| compound | symmetry | system | experimental value | theory | remark | result |
|---|---|---|---|---|---|---|
| Ir1 Pt6 Rh1 | P-6m2 | biaxial ε<sub>∥</sub> = -3.6%, (0001) plane | - | r²SCAN+D3(BJ)+SOC | - | density of states within about 0.2 eV of the Fermi level 1.282 states/eV per atom |
| Ga1 In1 Se3 | Cm | - | - | DFT-PBE | - | mean electron effective mass 0.18 electron masses |
| Ge5 Si4 Sn1 | I-4m2 | - | - | DFT-PBEsol | - | volume 23 Å³ per atom |
| Zn2Ge2C3 | R3m | - | - | DFT-PBEsol | - | volume 12 Å³ per atom |
| Pt1 Sn1 Te4 | - | free-standing 2D crystal | - | rSCAN | - | calculated band gap 0.0 eV |
| In1 Pb1 Sr1 | Pnma | - | - | MACE-MPA-0 (machine-learned potential) | - | formation energy -0.4 eV per atom |
| Mo1 S1 Se1 | P-6m2 | biaxial ε<sub>∥</sub> = -0.8%, (0001) plane | Mo1 S1 Se1 (P3m1): optical gap 1.68 eV (film, 1 layer, photoluminescence) | GW (G0W0@PBE) | doubtful | calculated band gap 1.2 eV |
| awaruite (Ni<sub>3</sub>Fe) | - | - | - | DFT-PBEsol | without LO-TO splitting | highest zone-center phonon frequency 287 cm⁻¹ |